{"formula": "lithium cyanide (LiCN)", "sg": "Pnma, #62", "xc": "r²SCAN", "G [GPa]": 4, "E [GPa]": 11}
{"formula": "InMo4O6", "sg": "P4/mbm", "xc": "r²SCAN", "G [GPa]": 72, "E [GPa]": 189}
{"formula": "Sc4CoZn3", "sg": "P4/mmm, #123", "xc": "r²SCAN", "G [GPa]": 53, "E [GPa]": 132}
{"formula": "zinc gallate spinel", "xc": "r²SCAN", "G [GPa]": 87, "E [GPa]": 228, "observed": "Young's modulus 227 GPa (polycrystal)"}
{"formula": "CuSiAsS", "sg": "R3m, #160", "xc": "r2SCAN+rVV10", "G [GPa]": 45, "E [GPa]": 116}
{"formula": "CrB-type ZrAl", "sg": "Cmcm, #63", "xc": "r2SCAN+rVV10", "G [GPa]": 76, "E [GPa]": 188}
{"formula": "Ca3PdZn2", "sg": "Pnma", "xc": "r²SCAN", "G [GPa]": 16, "E [GPa]": 41}
{"formula": "LiPF6·3H2O", "sg": "P6_3mc, #186", "xc": "r2SCAN+rVV10", "G [GPa]": 12, "E [GPa]": 32}
{"formula": "Ti2AlB2", "sg": "P-6m2, #187", "xc": "r²SCAN", "G [GPa]": 148, "E [GPa]": 341}
{"formula": "Sc2Ni2Zn", "sg": "P4/m, #83", "xc": "r²SCAN", "G [GPa]": 36, "E [GPa]": 97}
{"formula": "Ca2InN", "sg": "Cmcm", "xc": "r²SCAN", "G [GPa]": 34, "E [GPa]": 82}
{"formula": "ZrRh2Cu", "sg": "P4/mmm", "xc": "r²SCAN", "G [GPa]": 87, "E [GPa]": 227}
{"formula": "epsilon-indium monoselenide", "xc": "r2SCAN+rVV10", "G [GPa]": 15, "E [GPa]": 39}
{"formula": "YTa2Os3", "sg": "P4/mmm, #123", "xc": "r²SCAN", "G [GPa]": 107, "E [GPa]": 275}
{"formula": "ordered TaGa1.5Al1.5", "sg": "P-4m2, #115", "xc": "r²SCAN", "G [GPa]": 108, "E [GPa]": 259}
{"formula": "HfGeS", "sg": "P4/nmm, #129", "xc": "r2SCAN+rVV10", "G [GPa]": 91, "E [GPa]": 224}